Calculations on RbIrSe2 (space group R3m) (with the lattice vectors of KIrSe2) with r²SCAN yield a calculated smallest direct gap of 1.412 eV.
Calculations on ZrAuZn (space group P63/mmc) with PET-OMat-S (machine-learned potential) (remark: without LO-TO splitting) yield a highest zone-center phonon of 238 cm⁻¹.
With rVV10, we obtain for tin(II) telluride (space group Pnma) a calculated band gap of 0.23 eV. Experiment gives SnTe (NaCl type, Fm-3m) a band gap of 0.18 eV (at L).
With HISS, we obtain for AgCuF6 (space group R-3) (ε_biax = -1.2% in the (11-20) plane) a volume of 12.5 Å³ per atom.
With HSE06, we obtain for RuRh4Ti5 (space group P4/mmm) a density of states within about 0.2 eV of the Fermi level of 0.762 states/eV per atom.
With PBEsol, we obtain for Li5PS (space group P4/mmm) a hole mass (harmonic mean over directions) of 0.432 m_e, a shear modulus (Hill average) of 38.77 GPa, a Young's modulus (Hill average) of 89.84 GPa, an elastic constant C11 of 108.9 GPa and an elastic constant C12 of -1.12 GPa.
Calculations on VNbC (space group R3m) with HSE06 yield a density of states within about 0.2 eV of the Fermi level of 0.579 states/eV per atom and a mean Fermi velocity of 3.177 10⁵ m/s.
Calculations on In2GaAlTe4 (space group C2) with MN15-L yield an electron effective mass of 0.41 electron masses.
Calculations on Ag2GaAlO4 (space group Pmma) with HSE06 yield a calculated smallest direct gap of 2.497 eV.
Calculations on YAl3O6 (space group R3) (uniaxially strained by +1.5% along [0001]) with SCAN+rVV10 yield a volume of 9.6 Å³ per atom.
Calculations on SiGe8C (space group R3m) with PET-OMAD-S (machine-learned potential) yield a lowest optical phonon at the zone centre (negative if imaginary) of 45.21 cm⁻¹.
Calculations on InS (space group Pnnm) with PBE0-1/3 (remark: doubtful: the result may owe much to the strain of another method's geometry) yield a calculated smallest direct gap of 3.784 eV. Measurements on InS (Pnnm) find a smallest direct gap of 2.58 eV (orthorhombic, single crystal, 10 K, optical absorption).